* zinc(II) iodide, nanosheet: LDA CBM depth below vacuum 4.2 eV
* FeRh4ZnPb2 in P4/mmm: r2SCAN volume per atom 16 A^3/atom
* Hf2CN4 in P-3m1, +2% biaxial strain in the (0001) plane: r2SCAN volume per atom 13 A^3/atom
* Ba2Pd3 in R-3m: PBEsol volume per atom 27 A^3/atom
* V2SiGe in Pmmm: revTPSS (remark: doubtful: it includes the strain energy of another functional's geometry) formation energy from the elements -0.3 eV per atom
* Pb2ZnO3 in P-3m1: PBEsol+D3(BJ) calculated band gap 0.0 eV
* Tl3PoF in Pm-3m: PET-MAD-S 1.6 (machine-learned potential) shear modulus (VRH average) 10.80 GPa, Young's modulus (Voigt–Reuss–Hill average) 28.68 GPa, single-crystal elastic constant C11 49.73 GPa, single-crystal elastic constant C12 16.86 GPa, single-crystal elastic constant C44 8.10 GPa, VRH Poisson's ratio 0.328
* Na2Li2SrP2 in R-3m: PBEsol formation energy from the elements -0.7 eV per atom
* Cs4K2SbP in P-6m2: HSE06 a 6.076 Å, unit-cell parameter c 11.76 Å, density ρ 3.368 g/cm^3, mean NN distance 3.651 Å, minimum distance from Cs to its nearest neighbors 3.748 Å, distance from Cs to its farthest first-shell neighbor 4.076 Å
* β-CeZnPO: mBEEF magnetic moment per atom 0.2 μB per atom
* HfCr4Zn3 in P4/mmm: r2SCAN (remark: not the ground state) calculated band gap 0.0 eV
* Pt4Zn3Al in I4/mmm: PBEsol formation energy from the elements -0.7 eV per atom
* Pb2HgSnS4 in Pmm2: SCAN (remark: doubtful) n at 589 nm 4.282
* Ba3Sc2Cr2As2O5 in I4/mmm: PBEsol volume per atom 17 A^3/atom
* RhCoAl2 in Fm-3m: PBEsol volume per atom 12 A^3/atom
* C20H17ClN2O4 in P1, at 4 GPa: rVV10 volume per atom 8 A^3/atom; vs experiment: C20H17ClN2O4 (P1) at ambient pressure: volume 10.29 Å³/atom (296 K, diffraction)